First-principles data

With PBEsol+D3, we obtain for orthorhombic silicon diselenide ((001) in-plane biaxial strain of +1.5%, no out-of-plane cell relaxation) (remark: doubtful: it relaxed to a cell whose proportions differ from the given one's by over 8%; without LO-TO splitting) a highest optical phonon frequency at Γ of 508 cm⁻¹. Experiment gives unstrained SiSe2 (bulk chain structure of edge-sharing tetrahedra, Ibam) a highest zone-centre phonon of 515 cm⁻¹ (Raman).
With LDA, we obtain for ZrMoN2 [R-3m] a density of states N(E) averaged over approximately EF ± 0.2 eV of 0.556 states/eV per atom and an average Fermi velocity of 4.734 10⁵ m/s.
With rev-vdW-DF2, we obtain for AlB5N6 [Amm2] (at 2 GPa) a largest B–ligand distance in the first coordination shell of 1.540 angstrom and a volume change of -4.753 %.
With GGA-PBE, we obtain for InCuGeS4 [I-4, No. 82] (ε_biax = -1.2% in the (001) plane) an electron band mass of 0.20 mₑ.
With HSE06@PBE, we obtain for Suzuki-type MgLi6Cl8 a calculated minimum direct band gap of 7.562 eV.
Calculations on Al4P3As [Amm2, No. 38] ((001) in-plane biaxial strain of +2%, no out-of-plane cell relaxation) with GGA-PBE yield a hole effective mass (harmonic mean over directions) of 0.295 mₑ, a strain-induced change in total energy of 9.001 meV/atom and a mean in-plane stress σ∥ (positive = tensile) of 3.276 GPa.
Calculations on ZrPt [Pm-3m] with GGA-PBE (remark: without LO-TO splitting) yield a highest optical phonon frequency at Γ of 117 cm⁻¹.
Calculations on CsLiH4SO5 [Cm] (+3% biaxial strain in the (001) plane) with GGA-PBE yield a lowest zone-center optical phonon frequency (negative if imaginary) of 39.54 cm⁻¹, a direction-averaged optical dielectric constant of 2.387 and a long-wavelength refractive index n∞ averaged over polarisation directions of 1.545.
With AM05, we obtain for Mo2CoNiSi2 [R-3m] a net magnetization of 0.2 μ_B/atom.
With r²SCAN, we obtain for IrPtGe2 [Pmn21] a density of states N(E) averaged over approximately EF ± 0.2 eV of 0.138 states/eV per atom.
With PBE+D3(BJ), we obtain for InBNP [P3m1, No. 156] a volume of 16 A^3/atom.
With GGA-PBE, we obtain for Nb2TaCO2 [Cm, No. 8] (uniaxially strained by +1.5% along [010], zero transverse strain) a density of states N(E) averaged over approximately EF ± 0.2 eV of 0.527 states/eV per atom, a strain-induced change in total energy of 2.964 meV/atom and a tension-positive uniaxial stress of 5.872 GPa.
Calculations on Mg6O5S [P2/m] with MACE-MPA-0 (machine-learned potential) yield a ΔEf of -2.4 eV atom⁻¹.
With LDA, we obtain for Bi2In2YK [Pmm2, No. 25] (at 3 GPa) a density of states N(E) averaged over approximately EF ± 0.2 eV of 0.398 states/eV per atom.
Calculations on ScIn3N4 [Cm] with GGA-PBEsol yield a calculated E_gap of 0.7 eV.
With revTPSS, we obtain for hexagonal La2O3 [P-3m1] a volume of 16 A^3/atom. Measurements on La2O3 (Ia-3) find a volume of 18.62 Å³/atom (diffraction).
Calculations on hexagonal cadmium sulfide with GGA-PBEsol yield a volume of 25 A^3/atom. Experimentally, it has a volume of 25.12 Å³/atom (diffraction).
With PBEsol+SOC, we obtain for TiZr2HfSi8 [Amm2, No. 38] a density of states N(E) averaged over approximately EF ± 0.4 eV of 0.259 states/eV per atom.
Calculations on TiNbSi2 [Cmmm, No. 65] with r²SCAN (remark: doubtful: it includes the strain energy of another functional's geometry) yield a ΔEf of -0.4 eV atom⁻¹.
With vdW-DF-C09, we obtain for Cd3SSe2 [Cm, No. 8] (ε_[001] = -1.5%, uniaxial) a hole effective mass (harmonic mean over directions) of 0.272 mₑ.
With GGA-PBEsol, we obtain for PdFe2Ru [P4/mmm, No. 123] (at 4 GPa) (remark: doubtful) a lattice parameter a of 2.996 angstrom, a length of lattice vector c of 5.663 angstrom, a volumetric mass density of 10.43 g/cm³, an average nearest-neighbour interatomic distance of 2.536 angstrom, a minimum first-shell distance around Pd of 2.574 angstrom and a largest Pd–ligand distance in the first coordination shell of 2.996 angstrom.
With GGA-PBEsol, we obtain for strontium magnesium tungstate [Fm-3m, No. 225] a calculated E_gap of 2.8 eV. Experimentally, Sr2MgWO6 (I4/m) has an optical gap of 3.6 eV (at room temperature, from the onset of optical absorption).
Calculations on MoWO4 [Cm, No. 8] (at 4 GPa) with rev-vdW-DF2 (remark: doubtful) yield an electron band mass of 0.64 mₑ.
With PET-MAD-S 1.6 (machine-learned potential), we obtain for ZnMgO2 [P-3m1, No. 164] (ε_[11-20] = -1.2%, uniaxial) (remark: without LO-TO splitting) a highest optical phonon frequency at Γ of 675 cm⁻¹.
Calculations on Ru2Br3I3 [Amm2, No. 38] (ε_biax = -1.2% in the (100) plane) with PBE+D3(BJ) yield a calculated E_gap of 0.0 eV.
With AM05, we obtain for RbCsBr8 [Pc, No. 7] (remark: doubtful) a hole effective mass (harmonic mean over directions) of 3.613 mₑ.
With EAM (force field), we obtain for NiFe4 [Fmmm, No. 69] a volume of 11 A^3/atom.
With PBE0, we obtain for rock-salt strontium selenide (ε_biax = +1% in the (001) plane) a calculated E_gap of 4.2 eV. As measured, unstrained SrSe (NaCl structure, Fm-3m) has a band gap of 3.81 eV (2 K, indirect, X-Gamma).
With WC+SOC, we obtain for ZrNbN2 [P-6m2] (+1% biaxial strain in the (0001) plane) a calculated E_gap of 0.0 eV.
With r²SCAN, we obtain for VNiO3 [Cmcm, No. 63] a ΔEf of -2.0 eV atom⁻¹.
With GGA-PBEsol, we obtain for Cr2MoO9 [P4/mmm] (at 10 GPa) (remark: doubtful) a density of states N(E) averaged over approximately EF ± 0.4 eV of 0.454 states/eV per atom.
Calculations on AlInCu2O4 [P-3m1, No. 164] with GGA-PBE yield an isotropic shear modulus μ (Hill approximation) of 46.38 GPa, a Hill Young's modulus EH of 125.1 GPa, a single-crystal elastic constant C11 of 183.7 GPa, a single-crystal elastic constant C12 of 80.79 GPa and a single-crystal elastic constant C13 of 96.56 GPa.